First-principles data

Compound & Space group & System & Theory & Remark & Result & experimental value \\
\hline
barium yttrium oxide (BaY$_{2}$O$_{4}$) & Pnma, no. 62 & - & a fit to the RPA's screening (on r2SCAN's bands) & - & screening parameter μ 1.40 Å⁻¹ & - \\
gamma-magnesium orthosilicate & - & - & r2SCAN+U, of the electrons alone, at long wavelengths & - & birefringence δ 0.000; index of refraction 1.703 & Mg2SiO4 (forsterite): refractive index = 1.67 (at 589 nm, single value for birefringent crystal); Mg2SiO4 (forsterite, Pnma): size of the birefringence = 0.035 (at 589 nm, gamma minus alpha) \\
TiTeS & P21/m & - & r2SCAN+D4 & - & volume 24.7 Å³ per atom & - \\
B$_{2}$Ir$_{5}$Sc$_{2}$Ti & P4/mbm, no. 127 & - & r2SCAN, for the best-conducting or the mean polarisation & above a zero of ε1 at 1.13 eV that is too damped to count & energy of the lowest-lying plasmon mode for the most conducting or the mean polarization 21.55 eV & - \\
potassium triniobate (KNb$_{3}$O$_{8}$) & P2$_{1}$/c, no. 14 & - & r2SCAN meta-GGA & - & volume 13.3 Å³ per atom & KNb3O8 (Cmcm): volume = 14.91 Å³/atom (diffraction) \\
laurionite-type strontium hydroxide iodide & - & - & G0W0 from r2SCAN & - & onset of fast impact ionization (II) by conduction electrons in one-shot GW 9.14 eV; calculated G₀W₀ bandgap E$_{g}$ entering the impact ionisation rates 6.08 eV; G0W0 onset energy for rapid impact ionization by hot holes 11.1 eV; G0W0 electron lifetime at 15 eV above the CBM 0.80 fs & - \\
SnZr$_{8}$ & I4/mmm, no. 139 & - & Ziman's formula (on r2SCAN's electron-phonon coupling, with PBEsol's spin-orbit correction) & - & (1/ρ)(dρ/dT) of the phonon-limited resistivity at 300 K in r2SCAN with any SOC correction 0.352 % per K & - \\
S$_{4}$TaTl$_{3}$ & I-43m, no. 217 & - & DD-RSH-CAM with spin-orbit coupling & - & calculated minimum direct energy gap less the fundamental gap with the dielectric-dependent range-separated hybrid DD-RSH-CAM 0.25 eV & - \\
Bi4As3S & Pm & - & r2SCAN, with independent particles & - & extinction coefficient κ of the film at a wavelength of 193 nm 1.61; film refractive index at 193 nm 1.07; thickness giving an optical density (OD) of 3 at a wavelength of 193 nm 70 nm & - \\
As$_{2}$GeS$_{6}$ & R3, no. 146 & (10-17) surface plane & r2SCAN+rVV10 & - & surface energy γ 0.35 J/m² & - \\
CuIn$_{2}$PSe$_{2}$ & I-4m2, no. 119 & - & r2SCAN meta-GGA & - & volume 25.0 Å³ per atom & - \\
GaGeHLa & P3m1, no. 156 & - & r2SCAN+rVV10 & - & crystallographic density D$_{x}$ 6.56 g/cc; E$_{hull}$ (compound itself excluded from the hull) 58 meV/atom; cohesive energy 4.06 eV/atom; density of states at the Fermi energy 0.41 per eV per atom & - \\
aluminum sulfide (Al$_{2}$S$_{3}$) & R-3c, no. 167 & - & r2SCAN+rVV10 & - & bulk modulus B 108 GPa & - \\
LiTi3O6 & C2/c & (111) surface & r2SCAN meta-GGA & - & surface energy γ 0.78 J/m² & - \\
CdCu$_{2}$GeSe$_{2}$Te$_{2}$ & C2, no. 5 & - & r2SCAN meta-GGA & - & largest eigenvalue of κ$_{lat}$ (r2SCAN, phonon BTE, T = 300 K) 4.23 W/mK & - \\
BrF$_{3}$RbSb & P-1, no. 2 & - & HSE06+D3 & - & volume 21.7 Å³ per atom & volume = 22.29 Å³/atom (diffraction) \\